Computed values

revPBE run on titanium orthosilicate (TiSiO4) in C2 (remark: doubtful: it includes the strain energy of another functional's geometry) finished: formation energy = -2.83 eV/atom
HSE06 run on Ba2TiSnO6 in P4/mmm, +0.5% isotropic strain within the (001) plane (remark: doubtful: the step to a band edge, which was taken from another method's bands, may not hold here) finished: computed band gap = 3.22 eV
HSE06@PBE run on MgZn5O6 in P3m1, +1.6% isotropic strain within the (10-10) plane finished: computed band gap = 2.58 eV
HSE06 run on hydrophilite (calcium chloride) finished: computed smallest direct gap = 6.882 eV [experiment: band gap 10.5 eV (single crystal, XPS and quantum yield)]
PBE run on NaLaMn2O6 in P4/mmm, AFM, alternating (001) planes finished: magnetic moment = 0.00 μB/atom
RPBE run on FePt6Si in P4/mmm finished: magnetic moment = 0.00 μB/atom
MACE-MPA-0 (machine-learned potential) run on Ni3CuBi2 in P-6m2 finished: volume = 16.4 Å³/atom
SCAN run on YGa3InN5 in Imm2 finished: computed smallest direct gap = 1.218 eV
PBEsol run on Mg4S2SeTe in P3m1 finished: computed band gap = 1.35 eV
PBEsol run on Al2NP in R3m finished: volume = 15.0 Å³/atom
PBEsol run on Fe2CuAl in Pmmm finished: volume = 11.8 Å³/atom
PBE run on ReRh in P4/mmm finished: density of states within about 0.2 eV of the Fermi level = 0.948 states/eV per atom, mean Fermi velocity = 5.045 10⁵ m/s
r²SCAN+rVV10 run on boron nitride (BN) in Fmm2, -1% axial strain in the [010] direction finished: volume = 8.8 Å³/atom [experiment: unstrained BN (F-43m): volume 5.91 Å³/atom (diffraction)]
PBEsol run on Ni2OTe in P3m1 finished: volume = 14.8 Å³/atom
PBEsol run on GaAl4As5 in R3m, -1.2% axial strain in the [0001] direction finished: energy relative to the unstrained cell = 1.329 meV/atom, uniaxial stress, positive in tension = -1.516 GPa
PET-MAD-S 1.6+D3(BJ) (machine-learned potential) run on aluminum thiophosphate (AlPS4) in P222 finished: volume = 25.4 Å³/atom [experiment: volume 23.99 Å³/atom (diffraction)]
HSE03 run on Ca2HfZrO6 in P4/mmm finished: computed band gap = 4.80 eV
SCAN run on Hg2BiCl in R3m (remark: doubtful: it includes the strain energy of another functional's geometry) finished: formation energy = -0.15 eV/atom
PW91 run on Sn4SiGe3 in Cm finished: volume = 29.6 Å³/atom
PBE run on Pb6SnS7 in R-3 (remark: doubtful) finished: hole mass (harmonic mean over directions) = 0.137 m_e
MACE-MPA-0 (machine-learned potential) run on SnSiN2O in Cc finished: volume = 15.4 Å³/atom
PBEsol run on alpha-cesium fluorosulfite in Pnma finished: longest distance from F to its first shell of neighbours = 1.754 Å
PBEsol run on Hf2Zr2NbC3N2 in Imm2, -4.5% biaxial strain in the (100) plane finished: volume = 11.1 Å³/atom
TPSS run on Y4As2Se3 in P-6m2 (remark: doubtful: it includes the strain energy of another functional's geometry) finished: formation energy = -1.52 eV/atom